| compound | symmetry | case | functional | remark | largest single-site spin moment (m_max) [μ_B] | measured |
|---|---|---|---|---|---|---|
| KAg2FeV2O8 | No. 147 | - | r²SCAN | not the ground state | 4.048 | ordered moment 3 μB (for Fe, 1.5 K, neutron powder diffraction) |
| MoI3 | Pmmn | Te substituting for I (site 2 of 4), 1 in 24 | LDA | doubtful: the cell may not be fully relaxed | 2.326 | - |